We ran r2SCAN on rhombohedral MgSn2Bi2 (R-3m) and found that its volume is 30.1 Å³/atom.
We ran MACE-MPA-0 (machine-learned potential) on cubic LuLa3O (Pm-3m) and found that its volume is 27.7 Å³/atom.
We ran PBEsol on cubic Cs2RbRhO6 (Fm-3m) and found that its volume is 18.6 Å³/atom.
When Sn3GeTe4 (P2/c) is calculated with PBEsol, the volume is 29.5 Å³/atom.
When hexagonal Zn4AlGaO7 (P63/mmc) is calculated with CHGNet 0.3.0+D3(BJ) (machine-learned potential), the volume is 11.2 Å³/atom.
When tetragonal CdAs2 (cadmium diarsenide) (I4122) ((100) in-plane biaxial strain of -0.8%) is calculated with r2SCAN, the volume is 25.3 Å³/atom.
We ran BEEF-vdW on orthorhombic Cu2ZnPbS2Se2 (Fmm2) and found that its volume is 23.6 Å³/atom.
We ran r2SCAN+D3(BJ) on monoclinic Bi4Se7S (Cm) (uniaxial strain ∥ [010]: -1.6%) and found that its volume is 27.2 Å³/atom.
We ran r2SCAN+D3(BJ)-ATM on orthorhombic Zn5Ir6Al (Immm) (uniaxial strain ∥ [100]: -1%) and found that its volume is 13.4 Å³/atom.
When trigonal TaW3SSe7 (P3m1) (uniaxial strain ∥ [11-20]: -1%) is calculated with r2SCAN+D3(BJ), the volume is 20.4 Å³/atom.
When cubic CaRhAs (P213) (at 2 gigapascals) is calculated with PET-OMAD-S (machine-learned potential), the volume is 20.7 Å³/atom.
When Ag2AsOF5 (Imm2) (+1% biaxial strain in the (001) plane) is calculated with HSE06, the volume is 18.1 Å³/atom.
When hexagonal CaIrO3 (calcium iridate) (P6322) (at 4 gigapascals) is calculated with MACE-MPA-0 (machine-learned potential), the volume is 13.1 Å³/atom. When CaIrO3 (Cmcm) at ambient pressure is measured, the volume is 11.30 Å³/atom (100 K, diffraction).
When orthorhombic Cs2FeSe2 (Ibam) is calculated with PBEsol, the volume is 33.8 Å³/atom.
We ran PBEsol on tetragonal Ba2IrScO6 (P4/mmm) (P4/mmm chemical order, 67% hetero-pairs) (remark: doubtful) and found that its volume is 13.3 Å³/atom.
When monoclinic Cd2Fe2Ge2N (C2/m) is calculated with PBEsol, the volume is 15.2 Å³/atom.